Calculated properties

Within optB86b-vdW, Cu3BiS3 in P2_12_12_1 is found to have a length of lattice vector a of 6.533 Å, a unit-cell parameter b of 7.491 Å and a lattice parameter c of 10.611 Å. Measurements on Cu3BiS3 (P212121) find a = 6.716, b = 7.723, c = 10.395 Å (diffraction, on the paper's own axes).

Within vdW-DF-cx, SbTeI in C2/m is found to have a length of lattice vector a of 13.669 Å, a unit-cell parameter b of 4.211 Å, a lattice parameter c of 9.143 Å and a lattice parameter β of 128.49 degrees. Experimentally, it has a = 13.698, b = 4.229, c = 9.191 Å (monoclinic, single crystal, single-crystal XRD, on the paper's own axes).

FeTbO3 in Pnma was studied in r²SCAN, where its length of lattice vector a equals 5.610 Å, its unit-cell parameter b equals 7.609 Å and its lattice parameter c equals 5.281 Å. When FeTbO3 (Pnma) is measured, a = 5.33, b = 5.6, c = 7.65 Å (orthorhombic perovskite, single crystal, 300 K, Pbnm setting, x-ray diffraction, on the paper's own axes).

A15 AlMo3 in Pm-3n was studied in MS2, where its length of lattice vector a equals 4.934 Å. Experimentally, AlMo3 (Pm-3n) has a = 4.95 Å (A15).